* BiInRbCs2As in Ima2: r2SCAN+rVV10 volume 42.1 Å³ per atom
* PaTcGe in P4/nmm: DFT-r2SCAN volume 20.2 Å³ per atom
* Ga2GeAs2 in R3m: DFT-r2SCAN volume 22.8 Å³ per atom
* Mn6TeO12 in R-3: DFT-r2SCAN volume 10.4 Å³ per atom
* ScSbTe3 in R3m: DFT-r2SCAN volume 32.2 Å³ per atom
* Tc2BiLaO10 in P1: r2SCANh volume 15.7 Å³ per atom
* ZrCaSb in I4/mmm: DFT-r2SCAN volume 26.9 Å³ per atom
* Ti2O6Te in P2_1/c: r2SCAN+rVV10 volume 12.0 Å³ per atom
* Nd3Ni2Sb3O14 in C2: r2SCAN+U volume 12.8 Å³ per atom
* K3CoO4 in P213, no spin: r2SCAN+U volume 17.0 Å³ per atom
* Ta2AgKSi4O14 in P2_1: DFT-r2SCAN volume 13.0 Å³ per atom
* LuN in F-43m: DFT-HSE06 volume 16.8 Å³ per atom; vs observed: LuN (Fm-3m): volume = 13.53 Å³/atom (diffraction)
* MoBO3 in P-6m2, nonmagnetic calculation: DFT-HSE06 volume 12.1 Å³ per atom
* LiAlN4 in Pmn2_1: r2SCAN+rVV10 volume 10.6 Å³ per atom
* CuLiO in I4_1/acd: DFT-r2SCAN volume 11.0 Å³ per atom; vs observed: CuLiO (I4/mmm): volume = 11.50 Å³/atom (diffraction)
* chalcopyrite BeSiAs2: DFT-r2SCAN volume 19.0 Å³ per atom